DFT results

Co₂CaGe₂ (#139) / GGA-PBEsol / ρλ along the c-axis: 13.21 10⁻¹⁶ Ω m²
Al₄NiPtRh₂ (#166) / HISS (remark: without LO-TO splitting) / highest Γ-point phonon frequency: 342 cm⁻¹
Sc3TiAu4 (P4/mmm) / MACE-MPA-0 (machine-learned potential) / arithmetic mean of the Voigt and Reuss shear moduli: 35.41 GPa / VRH-averaged elastic modulus E: 94.15 GPa / elastic stiffness c11: 119.6 GPa / elastic stiffness c12: 77.46 GPa / elastic stiffness c13: 78.20 GPa / elastic stiffness c33: 120.7 GPa
Ga₂Pd₂MgCa (#164) / GAM (remark: doubtful: it relaxed to a cell whose proportions differ from the given one's by over 8%; without LO-TO splitting) / highest Γ-point phonon frequency: 253 cm⁻¹
LaRuCoB2 (I-4m2) / HSE06 hybrid DFT / volume: 14 Å^3/atom
chalcopyrite GaAgS₂, biaxial ε∥ = +1.5%, (110) plane / r2SCAN meta-GGA (remark: without LO-TO splitting) / highest Γ-point phonon frequency: 351 cm⁻¹; vs observed: unstrained GaAgS2 (I-42d): highest zone-centre phonon = 368.3 cm⁻¹ (E(TO) mode)
A15 PbV₃ (#223) / SCAN / DOS within ~0.2 eV of EF: 1.251 states/eV per atom
CuAg₅ (#164) / EAM (force field) / lowest Γ-point phonon frequency excluding acoustic modes (imaginary reported as negative): 37.24 cm⁻¹
MgCu₂Sr₂O₂Se₂ (#139) / AM05+U / computed Eg: 1.6 eV
NbAlO₄ (#13) / DFT-LDA (remark: doubtful) / hole effective mass (harmonic mean over directions): 2.013 mₑ
AlIn₂Ir₃ (#123) / PET-OMAD-S (machine-learned potential) / elastic stiffness c44: 85.56 GPa / Voigt-Reuss-Hill Poisson ratio ν_VRH: 0.326 / longitudinal wave speed cL in a polycrystal: 4.507 km/s / polycrystalline transverse sound velocity: 2.291 km/s / Debye temperature from elastic wave velocities: 306.4 K
BaIn2Te3Se (C2) / MACE-MPA-0 (machine-learned potential) / formation energy per atom: -0.8 eV/atom
Fr2Ga2Bi2O (C2/m) / r²SCANh / computed direct band gap: 0.831 eV
MgCd4Te5 (R3m), +2.25% uniaxial strain along [1-100], other dimensions held / GGA-PBEsol / total energy per atom referenced to zero strain: 3.280 meV per atom / uniaxial stress (tension positive): 1.360 GPa
AlPTe3Se (P1) / HSE06 hybrid DFT / computed Eg: 1.1 eV
SrCuPtGa2 (I-4m2) / r2SCAN meta-GGA / formation energy per atom: -0.6 eV/atom